Computed values

CrCuAl in P4/nmm, no. 129, Zn substitutional on Al, substitution level 1/8; HSE06; ΔE<sub>sub</sub> 0.67 eV
CsCuS in Cmcm, no. 63, Cl substitutional on S, substitution level 1/12; SOGGA (remark: doubtful: it includes the strain energy of another functional's geometry); ΔE<sub>sub</sub> 1.31 eV
Li<sub>4</sub>BaBi<sub>2</sub> in R-3m, no. 166; HSE12; calculated smallest valence-to-conduction band gap at the same k-point 1.385 eV; harmonic average of the effective mass of holes over crystal directions 0.239 m0
Sr3AlO4H in I4/mcm, neutral Sr vacancy (10-fold site), 36-atom cell; PBEsol (remark: doubtful: the moment doesn't fit the electron count, so bands are partly filled on this k-mesh); total magnetic moment per cell 1.778 Bohr magnetons; largest on-site spin moment 0.134 Bohr magnetons
Ag<sub>2</sub>CuZn<sub>3</sub> in Cmmm, no. 65, (010)-oriented surface, 12.6 Å thick film; HSE12; calculated energy band gap 0.00 eV
SrLaPt<sub>2</sub>As<sub>2</sub> in P-3m1, no. 164; PET-OMat-S (machine-learned potential); C<sub>44</sub> 26.91 GPa; Poisson's ratio (Voigt–Reuss–Hill average) 0.330; longitudinal wave velocity of the polycrystalline aggregate 3.724 km/s; aggregate shear-wave velocity V<sub>S</sub> 1.875 km/s; Debye temperature from elastic wave velocities 218.3 K
Ga4AlN2As3 in R3m, (11-20) surface, 3.7 Å film; BEEF-vdW; VBM depth below vacuum 5.68 eV
Ba<sub>2</sub>AuZn<sub>3</sub> in Fmmm, no. 69, Cd substitutional on Au, substitution level 1/4; r2SCAN; ΔE<sub>sub</sub> 0.97 eV
CdHg<sub>2</sub>STe<sub>2</sub> in Cmc2<sub>1</sub>, no. 36, (010)-oriented surface, 7.7 Å thick film; HSE06; calculated energy band gap 1.63 eV
Fe<sub>2</sub>Ir<sub>3</sub> in R-3m, no. 166; PET-OMat-S (machine-learned potential) (remark: without LO-TO splitting); maximum zone-center phonon frequency (no LO-TO splitting) 270 1/cm
BaMg<sub>2</sub>O<sub>3</sub> in Immm, no. 71; MACE-MPA-0 (machine-learned potential); ΔE<sub>f</sub> -2.72 eV/atom
ordered In<sub>0.2</sub>Ga<sub>0.2</sub>Al<sub>0.6</sub>P in Imm2, no. 44, (010)-oriented surface, 7.8 Å thick film; HSE06; calculated energy band gap 1.92 eV
SnAsTe<sub>3</sub>, Pb substitutional on As in a sheet, substitution level 1/7; HSE06 (remark: doubtful: the cells may differ in a second way, such as a distortion that only some of them made, so their differences needn't come from the stated change); DOS near E<sub>F</sub> (about ±0.4 eV) 0.343 states/eV per atom
CsCrSe2 in R-3m; HSE06; magnetization M 0.75 μ_B/atom
Hf<sub>2</sub>Ti<sub>4</sub>In<sub>2</sub>C in I4/mmm, no. 139, (101)-oriented surface, 9.8 Å thick film; r2SCAN; work function Φ 4.35 eV
InGaTe2 in P-3m1, sheet, 2 layers; rVV10; cleavage energy E<sub>cl</sub> 0.32 J m-2
AuPS<sub>2</sub> in Pm, no. 6, two-dimensional structure, number of layers: 1; PET-OMat-S+D3(BJ) (machine-learned potential); ΔE<sub>f</sub> -0.05 eV/atom
DyVO<sub>4</sub> in I4<sub>1</sub>/amd, no. 141, (110)-oriented surface, 5.0 Å thick film; PBEsol; largest on-site spin moment 4.810 Bohr magnetons
CoNiB2 in Amm2; LDA; calculated energy band gap 0.00 eV
Zn<sub>2</sub>SiO<sub>4</sub> phase II; HSE06; a-axis length 7.030 Å; c 6.471 Å [lab value: a = 7.007, c = 6.464 Å (diffraction structure refinement)]
ordered K<sub>0.4</sub>Li<sub>0.6</sub>I in C2/m, no. 12, neutral Li vacancy (4-fold site), supercell of 30 atoms; r2SCAN; average nearest-neighbor outward relaxation at the defect site 0.014 Å; maximum host-atom displacement 0.223 Å
NbNi<sub>2</sub>Te<sub>2</sub>Se in P-1, no. 2, neutral Se on the Nb site, 36 atoms per supercell, pure elements as reference; HSE06 (remark: doubtful: it includes the strain energy of another functional's geometry); E<sub>form</sub> 3.42 eV
Zr<sub>4</sub>CuN<sub>2</sub> in P2<sub>1</sub>/m, no. 11, W substitutional on Zr (16-fold site), substitution level 1/16; r2SCAN; a-axis length 3.308 Å; lattice constant b 11.49 Å; c 5.778 Å; average distance from the impurity site to the 2 nearest atoms 2.131 Å; relative change in volume per atom -1.782 %
ScMnS<sub>2</sub> in P4/mmm, no. 123; PET-OMat-S (machine-learned potential); VRH shear modulus G 43.11 GPa; Young's modulus (Voigt–Reuss–Hill average) 111.2 GPa; enthalpy of mixing ΔH<sub>mix</sub> from the Fm-3m end members ScS and MnS -30.46 meV per atom; Poisson's ratio (Voigt–Reuss–Hill average) 0.290; longitudinal wave velocity of the polycrystalline aggregate 6.094 km/s; aggregate shear-wave velocity V<sub>S</sub> 3.316 km/s
BiSbSeTe<sub>2</sub> in Cm, no. 8, two-dimensional structure, layer count 2; rVV10 (remark: doubtful); VBM depth below vacuum 5.15 eV
ordered Sn<sub>0.2</sub>Ge<sub>0.8</sub> in I4<sub>1</sub>/a, no. 88, (110)-oriented surface, slab thickness 9.8 Å, H-passivated; HSE06; VBM depth below vacuum 4.95 eV
Ca<sub>2</sub>Pd<sub>3</sub>AuGa<sub>4</sub> in P-4m2, no. 115, neutral Pd on the Ga site (site 3 of 3), 30 atoms per supercell, pure elements as reference; r2SCAN; E<sub>form</sub> 0.56 eV
BaMnF<sub>4</sub> in Cmc2<sub>1</sub>, no. 36, (010)-oriented surface, 22.6 Å thick film; LDA+U (remark: not the ground state); largest on-site spin moment 4.656 Bohr magnetons
Mg4PdZn2 in R-3m; r2SCAN; ΔE<sub>f</sub> -0.24 eV/atom
HfSi<sub>3</sub>O<sub>8</sub> in Immm, no. 71; PBEsol; ΔE<sub>f</sub> -2.87 eV/atom
SrMgPd<sub>4</sub>Sn<sub>2</sub> in R-3m, no. 166, (11-20)-oriented surface, 9.0 Å thick film; r2SCAN; work function Φ 3.96 eV
ordered Cs<sub>0.8</sub>K<sub>0.2</sub>H in R-3m, no. 166, (11-20)-oriented surface, 4.3 Å thick film; r2SCAN; specific surface energy 0.19 J m-2